{"formula": "monoclinic Zr5Sb", "sg": "C2/m", "xc": "r2SCAN meta-GGA", "volume per atom [A^3/atom]": 22.8}
{"formula": "orthorhombic Rb2BaPbSb2", "sg": "Pmc2_1", "xc": "r²SCAN+rVV10", "volume per atom [A^3/atom]": 40.2}
{"formula": "SrEu2NpO6", "sg": "C2/m", "xc": "r²SCAN+U", "volume per atom [A^3/atom]": 16.2}
{"formula": "monoclinic Hf2Co", "sg": "C2/m", "xc": "r2SCAN meta-GGA", "volume per atom [A^3/atom]": 18.0}
{"formula": "C12H13ClO", "sg": "Cc", "xc": "r²SCAN+rVV10", "volume per atom [A^3/atom]": 9.9}
{"formula": "monoclinic samarium phosphate", "sg": "P2_1/c", "xc": "r2SCAN meta-GGA", "volume per atom [A^3/atom]": 11.9, "lab value": "volume 11.76 Å³/atom (diffraction)"}
{"formula": "orthorhombic LaRu2GaC", "sg": "Cmcm", "xc": "r2SCAN meta-GGA", "volume per atom [A^3/atom]": 16.7}
{"formula": "orthorhombic YRh4Ga2", "sg": "Pnma", "xc": "r2SCAN meta-GGA", "volume per atom [A^3/atom]": 15.6}
{"formula": "Pd2TeO6", "sg": "P42/mnm", "xc": "r2SCAN meta-GGA", "volume per atom [A^3/atom]": 11.5}
{"formula": "monoclinic YBiHgO4", "sg": "C2/m", "xc": "r2SCAN meta-GGA", "volume per atom [A^3/atom]": 15.7}
{"formula": "monoclinic C6H14F4HfN2O2", "sg": "C2/c", "xc": "r²SCAN+rVV10", "volume per atom [A^3/atom]": 9.1, "lab value": "volume 9.73 Å³/atom (100 K, diffraction)"}
{"formula": "Cs2AuI6Br", "sg": "I4/mmm", "xc": "r²SCAN+rVV10", "volume per atom [A^3/atom]": 43.2}
{"formula": "Ba2AlAsSe5", "sg": "Pnma", "xc": "r²SCAN+rVV10", "volume per atom [A^3/atom]": 29.3}
{"formula": "hexagonal ZrPt3", "xc": "r2SCAN meta-GGA", "volume per atom [A^3/atom]": 16.3, "lab value": "ZrPt3 (Pm-3m): volume 15.88 Å³/atom (diffraction)"}
{"formula": "C20H16F8I4O4", "sg": "P-1", "xc": "r²SCAN+rVV10", "volume per atom [A^3/atom]": 12.2}
{"formula": "tetragonal Ag4Au5Al", "sg": "P4/mmm", "xc": "r2SCAN meta-GGA", "volume per atom [A^3/atom]": 17.1}
{"formula": "PdPt3", "sg": "Pm-3m", "xc": "r2SCAN meta-GGA", "volume per atom [A^3/atom]": 15.2}
{"formula": "trigonal LaAuZnAs2", "sg": "P3m1", "xc": "r2SCAN meta-GGA", "volume per atom [A^3/atom]": 22.8}
{"formula": "hexagonal LaHCl2", "sg": "P6_3/mmc", "xc": "r²SCAN+rVV10", "volume per atom [A^3/atom]": 22.6}
{"formula": "monoclinic BaLaCoTaO6", "sg": "Cm", "xc": "r²SCAN+U", "volume per atom [A^3/atom]": 13.3}
{"formula": "K2VCl4F2", "sg": "C2/m", "xc": "r²SCAN+U", "volume per atom [A^3/atom]": 22.2}
{"formula": "rhombohedral CoPd12Cu6", "sg": "R-3", "xc": "r2SCAN meta-GGA", "volume per atom [A^3/atom]": 13.8}
{"formula": "orthorhombic Ba2In3Sn", "sg": "Pmm2", "xc": "r2SCAN meta-GGA", "volume per atom [A^3/atom]": 35.9}
{"formula": "tetragonal RbNa2TaSe4", "sg": "I-42m", "xc": "r²SCAN+rVV10", "volume per atom [A^3/atom]": 30.9}
{"formula": "monoclinic MgMoF6", "sg": "C2/m", "xc": "r²SCAN+U+rVV10", "volume per atom [A^3/atom]": 12.5}
{"formula": "orthorhombic lithium superoxide", "sg": "Pbca", "xc": "r2SCAN meta-GGA", "volume per atom [A^3/atom]": 9.4, "lab value": "LiO2 (Fm-3m): volume 8.59 Å³/atom (diffraction)"}
{"formula": "NiCu4", "sg": "R-3m", "xc": "r2SCAN meta-GGA", "volume per atom [A^3/atom]": 11.2}
{"formula": "Ti3Fe2Zn3", "sg": "P-62m", "xc": "r2SCAN meta-GGA", "volume per atom [A^3/atom]": 14.6}
{"formula": "cubic Sc4Os7Ge6", "sg": "Im-3m", "xc": "r2SCAN meta-GGA", "volume per atom [A^3/atom]": 15.8}
{"formula": "monoclinic Na2AgUCl8", "sg": "P2/m", "xc": "r²SCAN+U", "volume per atom [A^3/atom]": 28.5}
{"formula": "hexagonal Zr6VAs2", "sg": "P-62m", "xc": "r2SCAN meta-GGA", "volume per atom [A^3/atom]": 20.0}
{"formula": "monoclinic Pt5Ge2", "sg": "C2/c", "xc": "r2SCAN meta-GGA", "volume per atom [A^3/atom]": 16.2}